DFT results

Crystal, Space group, System, lab value, Functional, Remark, Result
ordered Sn₁.₅Ge₀.₅SiN₄, Pm, [001] axis strained uniaxially by +2%, -, PBE, -, theoretical band gap 0.9 eV
WP₂, Cmc2₁, "[010], [001] shear strain component = +2.4%", -, PBE, -, "near-Fermi-level density of states (DOS, window half-width ≈ 0.2 eV) 0.182 states/eV per atom"
AlGa₂P₃, I4̄m2, +1% (001) biaxial strain, -, SevenNet-l3i5 (machine-learned potential), -, ΔE vs. the undeformed cell 1.387 meV/atom; average in-plane stress (σxx + σyy)/2 (tensile > 0) 1.060 GPa
HgZnTe2, R3m, +2% biaxial strain in the (11-20) plane, -, PBEsol, -, theoretical band gap 0.0 eV
InGa₄N₃As₂, R3m, -, -, LDA, -, formation energy -0.3 eV/atom
Mg₃FeF₈, Cmmm, "[010], [100] shear strain component = +5.4%", -, PBEsol, -, largest atomic spin magnetic moment 3.555 Bohr magnetons; ΔE vs. the undeformed cell 1.959 meV/atom; tangential stress 1.031 GPa
ZrVC₂, C2/m, [100] axis strained uniaxially by -0.8%, -, PBE, -, theoretical band gap 0.0 eV
K₂LiFeF₆, P3̄m1, -, -, HSEsol, -, theoretical band gap 4.9 eV
wurtzite InAs, P63mc, -, InAs (F-43m): bulk modulus = 57.9 GPa (from measured elastic constants), PET-MAD-S 1.6 (machine-learned potential), -, K0 56 GPa
Ag2NiAl, P3m1, at 2.5 GPa, -, EAM (force field), -, V/N 15 A^3/atom
ordered Ta₀.₅Nb₀.₅WMo, Amm2, +1.6% (100) biaxial strain, -, MACE-MPA-0 (machine-learned potential), -, ΔE vs. the undeformed cell 14.28 meV/atom; average in-plane stress (σxx + σyy)/2 (tensile > 0) 8.349 GPa
cinnabar (HgS), P3₂21, -3% (0001) biaxial strain, -, PBE+D3(BJ), -, hole conductivity effective mass (directional harmonic mean) 1.427 m₀; ΔE vs. the undeformed cell 5.761 meV/atom; average in-plane stress (σxx + σyy)/2 (tensile > 0) -1.331 GPa
Cu2GeSTe2, P3m1, -, -, PBEsol, -, formation energy 0.0 eV/atom
ordered Ge₁.₅Si₁.₅N₄, Pm, +2% (100) biaxial strain, -, PET-MAD-S 1.6+D3(BJ) (machine-learned potential), -, ΔE vs. the undeformed cell 11.19 meV/atom; average in-plane stress (σxx + σyy)/2 (tensile > 0) 7.830 GPa
MnCoNi₆, R3̄m, -, -, MACE-MPA-0 (machine-learned potential), without LO-TO splitting, highest optical phonon frequency at Γ 237 1/cm
TiGeO4, F-43m, -, -, rigid-ion Morse (force field), without LO-TO splitting, highest optical phonon frequency at Γ 1039 1/cm
BiNbSe4, -, "sheet, -0.75% uniaxial strain in its plane, at right angles to a shortest lattice vector", -, SevenNet-l3i5 (machine-learned potential), -, ΔE vs. the undeformed cell 0.286 meV/atom; uniaxial stress (tension positive) -0.269 N/m
Sr₃HfSnO₇, I4mm, +0.75% (001) biaxial strain, -, PBEsol, -, V/N 14 A^3/atom
spinel MgV₂O₄, Fd3̄m, -, -, HSE06, not the ground state, net magnetic moment μ 0.6 μB/atom
Lu2IrNi, Fm-3m, -, -, PBE, -, "near-Fermi-level density of states (DOS, window half-width ≈ 0.2 eV) 0.489 states/eV per atom; mean Fermi velocity ⟨vF⟩ 6.405 10⁵ m/s"
ZrSi2, Cmcm, -, volume = 16.71 Å³/atom (diffraction), vdW-DF, -, V/N 18 A^3/atom
ordered Hf₀.₅Zr₀.₅W₀.₅Mo₁.₅, R3m, +3% (0001) biaxial strain, -, PBEsol, -, lattice parameter a 5.467 Å; c-axis lattice parameter 12.72 Å; density 11.22 g/cm^3; mean NN distance 2.788 Å; minimum distance from Hf to its nearest neighbors 3.078 Å; longest Hf–X distance (X = first-shell neighbor) 3.325 Å
NaSr2SiI, P4mm, -2% uniaxial strain along [001], -, PET-OMat-S (machine-learned potential), without LO-TO splitting, highest optical phonon frequency at Γ 277 1/cm
Pb₂GeS₃, P3̄m1, -1.2% (0001) biaxial strain, -, PBEsol, -, ΔE vs. the undeformed cell 1.949 meV/atom; average in-plane stress (σxx + σyy)/2 (tensile > 0) -1.098 GPa
Al₃PAsSb, Cm, +1.5% (001) biaxial strain, -, PBE, -, ΔE vs. the undeformed cell 4.068 meV/atom; average in-plane stress (σxx + σyy)/2 (tensile > 0) 1.735 GPa
ordered W₀.₅Mo₁.₅Ta₀.₅Nb₀.₅, Cmm2, -, -, LDA, -, V/N 16 A^3/atom
ordered SnS₀.₅Te₀.₅, Cm, "under uniaxial strain of -3% in the [100] direction, other dimensions fixed", -, PBEsol, -, mean NN distance 2.887 Å; minimum distance from Te to its nearest neighbors 3.067 Å; longest Te–X distance (X = first-shell neighbor) 3.102 Å
K₂PtF₆, P3̄m1, -, -, PBE, doubtful, min. optical phonon freq. at Γ (imag. as negative) 13.61 1/cm
ordered Ba₀.₅Sr₀.₅ZrO₃, Imm2, -, -, PBEsol, -, density 5.897 g/cm^3; mean NN distance 2.190 Å; lattice parameter a 5.858 Å; b-axis lattice constant 8.236 Å; c-axis lattice parameter 5.876 Å; avg. NN distance at the Zr site (6 neighbors) 2.095 Å
LaBiSc₂O₆, P3m1, 2.5 GPa, -, PBE, -, relative volume variation -2.398 %
Pb₃Si₅, Pmm2, -, -, PBEsol, -, V/N 27 A^3/atom
CuGaS₂, P3m1, -4.5% (0001) biaxial strain, -, PET-MAD-S 1.6 (machine-learned potential), -, ΔE vs. the undeformed cell 39.42 meV/atom; average in-plane stress (σxx + σyy)/2 (tensile > 0) -7.678 GPa